## Hf2ZrCu [P4/mmm, #123]
SevenNet-0 (machine-learned potential) results
remark: without LO-TO splitting
highest zone-center phonon frequency: 137 cm⁻¹

## inverse Heusler Mn2RuSn [F-43m], -1.5% biaxial strain in the (111) plane, other dimensions held
r2SCAN results
mean distance to the nearest neighbour: 2.694 Å
shortest distance from Sn to its first shell of neighbours: 2.699 Å
longest distance from Sn to its first shell of neighbours: 2.725 Å

## ordered Cd0.25Mg0.75Se0.5S0.25Te0.25 [Cm, #8]
PET-OMAD-S (machine-learned potential) results
volume: 27.3 Å³ per atom

## Ca3Sb2S4Te2 [R-3m, #166]
BEEF-vdW results
calculated band gap: 1.22 eV

## ordered Ga0.4Al0.6P0.6As0.4 [R3m, #160], +1% biaxial strain in the (0001) plane
HSEsol results
calculated band gap: 1.88 eV

## magnesium germanium diphosphide (MgGeP2) [P-4m2, #115], -1% uniaxial strain along [100]
PET-OMat-S (machine-learned potential) results
volume: 22.4 Å³ per atom

## AgAuSn [F-43m, #216]
SevenNet-0 (machine-learned potential) results
remark: without LO-TO splitting
highest zone-center phonon frequency: 111 cm⁻¹

## Rb6Au4BrCl [I4/mmm]
r2SCAN results
volume: 34.0 Å³ per atom

## ordered Cd0.25Hg0.75O [Pm, #6], +1% biaxial strain in the (010) plane
HSE06+D3(BJ) results
volume: 15.3 Å³ per atom

## ordered InAl0.5Ga0.5BN3 [P1, #1], at 4.5 GPa
PBEsol results
lowest optical phonon at the zone centre (negative if imaginary): 116.2 cm⁻¹
mean electronic relative permittivity: 5.892
long-wavelength refractive index (mean over directions): 2.427

## MgPtIn [F-43m]
LDA results
elastic constant C44: 24.22 GPa
Poisson's ratio (Hill average): 0.385
longitudinal speed of sound in a polycrystal: 3.836 km/s
transverse speed of sound in a polycrystal: 1.660 km/s
elastic Debye temperature: 204.8 K

## NiPtAg2O4 [P2/m, #10], +3% uniaxial strain along [010], other dimensions held
PET-OMat-S (machine-learned potential) results
energy relative to the unstrained cell: 7.079 meV/atom
uniaxial stress, positive in tension: 5.393 GPa

## Ag3As11 [Cm, #8], -1% biaxial strain in the (001) plane
PBEsol results
remark: without LO-TO splitting
highest zone-center phonon frequency: 271 cm⁻¹

## Rb2ZnGeSe4 [I-42m, #121], -1% biaxial strain in the (100) plane
BEEF-vdW results
energy relative to the unstrained cell: 1.087 meV/atom
mean in-plane stress, positive in tension: -0.547 GPa

## aluminium trichloride (AlCl3) [R-3c, #167]
HSE06 results
calculated band gap: 4.68 eV

## D03 triiron silicide, -0.8% uniaxial strain along [001]
HISS results
remark: doubtful
energy relative to the unstrained cell: -85.33 meV/atom
uniaxial stress, positive in tension: 9.403 GPa

## CaPb2SnTe4 [P2/m], -1.2% uniaxial strain along [001]
HSE06 results
longest distance from Pb to its first shell of neighbours: 3.259 Å
mean transverse strain: 0.379 %

## Ti5Ir [P4/mmm, #123]
r2SCAN results
volume: 16.4 Å³ per atom

## CsKNaSb [P-3m1], -4.5% uniaxial strain along [11-20], other dimensions held
r2SCAN results
energy relative to the unstrained cell: 8.373 meV/atom
uniaxial stress, positive in tension: -1.500 GPa

## CdGa2O4 [P-42m], +2.4% biaxial strain in the (001) plane
r2SCAN results
lattice constant a: 4.440 Å
lattice constant c: 5.107 Å
density: 5.209 g/cm³
mean distance to the nearest neighbour: 1.911 Å
shortest distance from O to its first shell of neighbours: 1.864 Å
longest distance from O to its first shell of neighbours: 1.864 Å
expt.: unstrained CdGa2O4 (spinel, Fd-3m): density 6.62 g/cm³ (X-ray density)

## In4Al3P6As [R3m]
LDA results
volume: 23.1 Å³ per atom

## skippenite (Bi2Se2Te), +3.6% shear strain between [1-100] and [11-20]
rVV10 results
remark: without LO-TO splitting
highest zone-center phonon frequency: 159 cm⁻¹
expt.: unstrained Bi2Se2Te (rhombohedral tetradymite-type, R-3m): highest zone-centre phonon 159 cm⁻¹ (300 K, polarised micro-Raman)

## Sc2AsS [P63/mmc, #194]
PBEsol results
volume: 18.7 Å³ per atom

## Zn2InGa3O8 [R-3m]
r2SCAN+D3(BJ)-ATM results
formation energy: -1.95 eV per atom

## InGe [Fd-3m]
HSE06 results
remark: doubtful
mean Fermi velocity: 9.537 10⁵ m/s

## Cd2ZnS2Te [P3m1, #156]
HSE06 results
formation energy: -0.66 eV per atom

## Ni2In2Sb [P-3m1, #164]
r2SCAN+rVV10 results
volume: 17.8 Å³ per atom

## alpha-germanium(II) selenide [Pnma, #62], -1.5% biaxial strain in the (001) plane
BEEF-vdW results
remark: without LO-TO splitting
highest zone-center phonon frequency: 229 cm⁻¹
expt.: unstrained GeSe (gamma, hexagonal layered, P63mc): highest zone-centre phonon 269 cm⁻¹ (Raman spectroscopy)

## Ga3BP4 [P-4m2, #115]
optB86b-vdW results
remark: doubtful: it includes the strain energy of another functional's geometry
formation energy: -0.26 eV per atom

## PtCuAl6 [P4/mmm, #123]
PET-MAD-S 1.6 (machine-learned potential) results
remark: without LO-TO splitting
highest zone-center phonon frequency: 371 cm⁻¹

## BaBiPO6 [P312, #149]
r2SCAN results
static dielectric constant: 12.3

## NbRhSb [F-43m]
PET-OMAD-S (machine-learned potential) results
shear modulus (Hill average): 46.34 GPa
Young's modulus (Hill average): 124.8 GPa
elastic constant C11: 195.9 GPa
elastic constant C12: 105.6 GPa
elastic constant C44: 47.13 GPa
Poisson's ratio (Hill average): 0.347